DFT results

crystal, space group, system, measured, functional, remark, result
Sr2AuIn7, No. 35, -, -, DFT (PBEsol), -, electronic density of states near the Fermi level (within about 0.4 eV) 0.307 states/eV per atom
Ba3Sc4O9, No. 166, -, -, B1WC, -, calculated Eg 4.83 eV
Fe6Co2PdPtNi6, No. 42, -, -, DFT (PBEsol), -, E_form -0.05 eV per atom
trisilver arsenate, No. 161, -, "Ag3AsO4 (P-43n): optical gap 1.55 eV (from a Tauc plot for direct transitions, at an unstated temperature, by diffuse reflectance, on a powder)", vdW-DF3-opt2, doubtful: the gap is so narrow that the bands may be crossed or inverted, calculated Eg 0.07 eV
La2Pd4Al3Si, No. 115, "platinum substitutional on palladium (site 2 of 3), 1 out of 16", -, MS0, -, electronic density of states near the Fermi level (within about 0.4 eV) 0.605 states/eV per atom
MgYPt6, No. 123, "neutral antisite platinum on the magnesium sublattice, cell size N_atoms = 32", -, DFT (r2SCAN), -, mean radial displacement of the defect's first coordination shell (positive outward) -0.004 Å; maximum change in position of a host atom 0.028 Å
La5CoAu2, No. 55, "(010) slab, 6.2 Å thick film", -, hybrid DFT (HSE06), -, electronic density of states near the Fermi level (within about 0.2 eV) 0.775 states/eV per atom
M-type terbium orthotantalate, -, "(010) slab, 10.9 Å thick film", bulk TbTaO4 (C2/c): band gap 4.0 eV (optical transmittance), DFT (PBEsol), doubtful: the gap is so narrow that the bands may be crossed or inverted, calculated Eg 0.05 eV
scandium dioxide, No. 12, "magnesium substitutional on scandium, 1 out of 8", -, DFT (PBEsol), -, energy of substitution 4.36 eV
HfPd3, No. 166, "(0001) slab, 11.5 Å thick film", -, DFT (LDA), doubtful: it includes the strain energy of another functional's geometry, surface formation energy 1.93 J/m2
V2PdAuS4, No. 164, "tantalum substitutional on vanadium, 1 out of 8", -, MN15-L, -, electronic density of states near the Fermi level (within about 0.4 eV) 0.334 states/eV per atom
TiMn2Pt3, No. 65, -, -, DFT (PBEsol), not the ground state, volume 14.3 A^3/atom
CaPtP, No. 187, "(11-20) slab, 22.1 Å thick film", -, hybrid DFT (HSE06), doubtful: it includes the strain energy of another functional's geometry, surface formation energy 1.18 J/m2
SrIrNiZn, -, "(11-20)-oriented film, approximately 8 Å thick, with Ru on the outermost Ir sites", -, DFT (r2SCAN), doubtful, work function φ 3.65 eV
WPt12, No. 204, "neutral hydrogen at an interstitial site, 26-atom cell, W-rich growth conditions", -, SevenNet-l3i5 (machine-learned potential), -, formation energy E_f 0.74 eV
Ti5Sn, No. 65, "(100) slab, 6.0 Å thick film", -, SOGGA, doubtful: it includes the strain energy of another functional's geometry, surface formation energy 1.95 J/m2
Pt7Ge, No. 225, "neutral missing platinum atom (next to 12 Pt), cell size N_atoms = 32", -, DFT (r2SCAN), -, electronic density of states near the Fermi level (within about 0.4 eV) 0.914 states/eV per atom
K5AuI4, I4/mmm, "(100) surface, 9.8 Å film", -, HSEsol, -, calculated direct band gap 3.357 eV
YCu4Ga8, No. 12, "neutral missing copper atom, 26-atom cell, μi = μi(pure element)", -, DFT (PBEsol), -, formation energy E_f 0.27 eV
SrCa4Bi2O2, No. 25, -, -, SCAN, -, E_form -1.95 eV per atom
MoNi5, No. 65, "(100) slab, 7.1 Å thick film", -, DFT (r2SCAN), -, electronic density of states near the Fermi level (within about 0.2 eV) 1.067 states/eV per atom
Cu8Ge, No. 139, "(110) slab, 10.7 Å thick film", -, DFT (LDA), -, work function φ 4.88 eV
Ca3Ir4Sn4, No. 217, -, -, r2SCAN+SOC, -, electronic density of states near the Fermi level (within about 0.4 eV) 0.456 states/eV per atom
Na2C2PN, No. 25, -, -, DFT (PBEsol), -, volume 19.2 A^3/atom